Crystal, Symmetry, Case, Functional, Remark, "Lattice thermal conductivity at 300 K, averaged over x, y and z [W m⁻¹ K⁻¹]", Average κ_L at 300 K (isotopically pure) [W m⁻¹ K⁻¹], experiment
Si, Ia-3, -3% biaxial strain in the (001) plane, PET-OMat-S (machine-learned potential), "metallic, and in good metals electrons carry most of the heat; the lattice part leaves out scattering by electrons, so may be too high", 19.26, 19.61, "unstrained Si (Ia-3): thermal conductivity = 20 W/(m K) (polycrystal, 300 K, measured total)"